Simulation summary

1. scheelite-type YVO₄ (I4₁/a): HISS theoretical widest gap near the Fermi level 5.274 eV, theoretical gap between filled and empty levels 5.274 eV [measured: YVO4 (I41/amd): optical gap 4.0 eV (approximate absorption edge)]
2. MgIr₂Zn₆ (R3̄m): HSE12s density of states within about 0.2 eV of the Fermi level 0.207 states/eV per atom
3. HfTiAu₁₀Zn₈ (I4/mmm): r2SCAN meta-GGA (remark: doubtful) density of states within about 0.4 eV of the Fermi level 0.321 states/eV per atom, energy of mixing from HfAu5Zn4 and TiAu5Zn4 in the P4/mmm structure -7.716 meV/atom
4. RhInBi (F4̄3m), (110)-oriented surface, d_slab = 11.4 Å: SG4 (remark: doubtful) density of states within about 0.2 eV of the Fermi level 0.515 states/eV per atom
5. Ta3Pd2 (I4/mmm), Au substituting for Pd, 10% Au: r2SCAN meta-GGA lattice constant a 3.290 Å, lattice constant c 15.51 Å, mean distance from the doped site to its 14 nearest neighbours 2.973 Å, change in volume per atom 0.558 %
6. Cd₂CoAs₂O₈ (P1̄): r2SCAN meta-GGA (remark: doubtful) hole mass (harmonic mean over directions) 7.237 m_e
7. AgAlO2 (Pna21), (100) surface, 10.7 Å film: DFT-LDA ionization potential 5.7 eV
8. Sr₂Pt₃Sn (R3̄m): mTASK density of states within about 0.4 eV of the Fermi level 0.388 states/eV per atom
9. Ti2V2C3 (C2/m): PET-OMat-S (machine-learned potential) formation energy -0.8 eV/atom
10. YbPb (P4/mmm), (110)-oriented surface, d_slab = 12.5 Å: DFT (PBEsol) theoretical band gap 0.0 eV
11. Sb₂SeTe₂ (P2₁/m): DFT-LDA (remark: doubtful: the gap is so narrow that the bands may be crossed or inverted) theoretical band gap 0.1 eV [measured: Sb2SeTe2 (alloy, R-3m): band gap 0.24 eV (300 K, infrared transmission)]
12. Hf₂Zr₇ (P6̄2m), (101̄0)-oriented surface, d_slab = 14.9 Å: WC density of states within about 0.2 eV of the Fermi level 1.361 states/eV per atom
13. Hf6ZrCN6 (Cm), S substituting for N (site 2 of 6), 1 in 18: r2SCAN+SOC density of states within about 0.4 eV of the Fermi level 0.278 states/eV per atom
14. SrAgO₂ (P4/mmm), neutral strontium vacancy (V(Sr)), 32-atom host supercell: r2SCAN meta-GGA density of states within about 0.4 eV of the Fermi level 0.249 states/eV per atom
15. HfTi₂SnS₈ (P2/m), neutral sulfur vacancy (V(S)) (next to 2 Sn and 1 Ti), 24-atom supercell, referenced to the pure elements: GAM (remark: doubtful: it includes the strain energy of another functional's geometry) formation energy 0.6 eV
16. SrAlP₂O₈ (C2/m): DFT (PBEsol) density of states within about 0.4 eV of the Fermi level 0.606 states/eV per atom